{"compound": "monoclinic Cu2Ni2Ru", "space_group": "C2/m", "method": "SevenNet-l3i5 (machine-learned potential)", "modulus of rigidity (Hill average) [GPa]": 55.70, "Young's modulus (Voigt–Reuss–Hill average) [GPa]": 152.8}
{"compound": "trigonal Sn3SeTe2", "space_group": "P-3m1", "method": "r2SCAN", "remark": "doubtful: it includes the strain energy of another functional's geometry", "formation enthalpy [eV atom⁻¹]": -0.30}
{"compound": "AgCuAs2S2", "space_group": "Pmn21", "method": "PBE", "electronic DOS in a window of about ±0.4 eV centered on the Fermi energy [states/eV per atom]": 0.094}
{"compound": "ZrPI", "space_group": "P3m1", "system": "sheet, 1 layer", "method": "r2SCAN+rVV10", "cleaving energy [J m⁻²]": 0.35}
{"compound": "RuCuAl4", "space_group": "P4/nmm", "system": "Pt substituting for Ru, 1 in 4", "method": "r2SCAN", "substitutional energy [eV]": -1.83}
{"compound": "Ni16V6Si7 G-phase", "system": "Zn-for-Si substitution (site 2 of 2), 1 in 7", "method": "PBE", "electronic DOS in a window of about ±0.4 eV centered on the Fermi energy [states/eV per atom]": 0.954, "spin polarisation in the vicinity of the Fermi level [%]": 22.92, "net μ_spin per cell [μ_B]": 7.977, "maximum spin magnetic moment on a single atom [μ_B]": 0.921}
{"compound": "monoclinic Mg4Ca2AsN3", "space_group": "Cm", "system": "neutral interstitial Ca, 50-atom cell, from the pure elements", "method": "r2SCAN", "remark": "doubtful: it includes the strain energy of another functional's geometry", "energy of formation [eV]": 2.20}
{"compound": "MgGeO3", "space_group": "C2/m", "system": "neutral Ge-on-Mg antisite, 30-atom cell", "method": "B3LYP", "remark": "doubtful", "calculated largest energy gap near the Fermi level [eV]": 2.620, "expt.": "undoped MgGeO3 (Pbca): optical gap 5.68 eV (polycrystal, 295 K, diffuse reflectance)"}
{"compound": "SnSiO4", "space_group": "I-4", "system": "(100) surface, 10.5 Å film", "method": "PBE", "ionization energy [eV]": 7.96}
{"compound": "rhombohedral AlNi", "space_group": "R-3m", "system": "Li-for-Ni substitution, 1 in 16", "method": "r2SCAN", "substitutional energy [eV]": 0.86}
{"compound": "WMoN2", "space_group": "P63/mmc", "system": "neutral W vacancy, 32-atom cell, from the pure elements", "method": "PBE", "energy of formation [eV]": 0.20}
{"compound": "orthorhombic ReMoS2Te2", "space_group": "Imm2", "system": "Bi-for-Te substitution (next to 2 Mo and 1 Re), 25% Bi", "method": "LDA", "remark": "doubtful: the average over energy may be far from the value at the Fermi level itself, and can even change the other way", "electronic DOS in a window of about ±0.4 eV centered on the Fermi energy [states/eV per atom]": 0.345}
{"compound": "GaP", "system": "thin film exposing the (110) face, about 10 Å thick", "method": "r2SCAN+SOC", "ionization energy [eV]": 5.56}
{"compound": "NiO", "space_group": "Fm-3m", "system": "Sb substituting for Ni, 1 in 16", "method": "PBEsol", "remark": "not the ground state", "electronic DOS in a window of about ±0.4 eV centered on the Fermi energy [states/eV per atom]": 0.738, "spin polarisation in the vicinity of the Fermi level [%]": -36.69, "net μ_spin per cell [μ_B]": 23.5, "maximum spin magnetic moment on a single atom [μ_B]": 1.336}
{"compound": "trigonal Y3Si2I", "space_group": "P-3m1", "method": "PBEsol", "lowest Γ-point phonon frequency excluding acoustic modes (imaginary reported as negative) [cm^-1]": 69.78}
{"compound": "trigonal Al6C3SeS2", "space_group": "P31m", "method": "HSEsol", "calculated Eg^dir [eV]": 2.728}
{"compound": "tetragonal CuSnO2", "space_group": "P4mm", "method": "PBE+D3(BJ)", "mean atomic volume [Å³ per atom]": 15.6}
{"compound": "trigonal HfWS2Se2", "space_group": "P3m1", "system": "neutral Se vacancy (next to 3 Hf), 24-atom cell", "method": "LDA", "electronic DOS in a window of about ±0.4 eV centered on the Fermi energy [states/eV per atom]": 0.256}
{"compound": "orthorhombic SnGeSi2O8", "space_group": "Cmmm", "system": "neutral Si vacancy, 24-atom cell", "method": "r2SCAN", "net μ_spin per cell [μ_B]": 4, "maximum spin magnetic moment on a single atom [μ_B]": 0.424}
{"compound": "B3 AlSb", "system": "(110)-oriented surface, 19.6 Å film", "method": "PBEsol", "mean nearest-neighbour (NN) spacing [Å]": 2.662, "separation of the film's two opposite outermost atomic planes [Å]": 17.99, "shortest nearest-neighbor distance [Å]": 2.641}
{"compound": "Pd3CuSn4", "space_group": "P-3m1", "system": "(10-10) surface, 7.1 Å film", "method": "optB88-vdW", "remark": "doubtful: it includes the strain energy of another functional's geometry", "surface energy σ [J m⁻²]": 1.10}
{"compound": "rhombohedral CdAg4MgLi2", "space_group": "R-3m", "system": "Al-for-Cd substitution, 1 in 4", "method": "r2SCAN", "electronic DOS in a window of about ±0.4 eV centered on the Fermi energy [states/eV per atom]": 0.281}
{"compound": "orthorhombic AlIn3P3Sb", "space_group": "Amm2", "method": "r2SCAN", "mean atomic volume [Å³ per atom]": 26.5}
{"compound": "tetragonal Al3PAs2", "space_group": "I-4m2", "method": "r2SCAN", "mean atomic volume [Å³ per atom]": 22.0}
{"compound": "Si5C3", "system": "freestanding sheet", "method": "PBEsol", "ionization energy [eV]": 4.88}
{"compound": "monoclinic AlIn4ScN6", "space_group": "Cm", "system": "neutral interstitial Cu, 36-atom cell, from the pure elements", "method": "MACE-MPA-0 (machine-learned potential)", "energy of formation [eV]": 2.89}
{"compound": "rock-salt HfN", "method": "optB88-vdW", "electronic DOS in a window of about ±0.4 eV centered on the Fermi energy [states/eV per atom]": 0.310, "highest zone-center phonon frequency of the computed cell [cm^-1]": 473.7}
{"compound": "tetragonal PtCo6Mn", "space_group": "P4/mmm", "system": "Zn-for-Co substitution (next to 8 Co and 4 Mn), 4.17% Zn", "method": "PBEsol", "electronic DOS in a window of about ±0.4 eV centered on the Fermi energy [states/eV per atom]": 1.454, "spin polarisation in the vicinity of the Fermi level [%]": -20.14, "net μ_spin per cell [μ_B]": 43.31, "maximum spin magnetic moment on a single atom [μ_B]": 2.277}
{"compound": "rhombohedral Zr3Ge3N8", "space_group": "R-3m", "system": "neutral Zr vacancy (4-fold site), 28-atom cell", "method": "PBEsol", "calculated largest energy gap near the Fermi level [eV]": 1.212, "calculated energy gap between occupied and unoccupied states [eV]": 0.218}
{"compound": "In2GaAlN4", "space_group": "I-4", "system": "As substituting for In (site 2 of 2), 1 in 8", "method": "PBEsol", "cell parameter a [Å]": 4.736, "lattice constant c [Å]": 9.268, "average distance from the dopant site to its 4 nearest neighbors [Å]": 2.143, "relative change in volume per atom [%]": 0.057}
{"compound": "tetragonal CuNi2Co", "space_group": "P4mm", "method": "LDA", "electronic DOS in a window of about ±0.2 eV centered on the Fermi energy [states/eV per atom]": 1.131, "⟨vF⟩ [10⁵ m/s]": 2.515, "spin polarisation in the vicinity of the Fermi level [%]": -64.90, "maximum spin magnetic moment on a single atom [μ_B]": 1.607}
{"compound": "rhombohedral Co3IrSi4", "space_group": "R3", "system": "Cu-for-Ir substitution, 1 in 4", "method": "PBEsol", "substitutional energy [eV]": 1.41}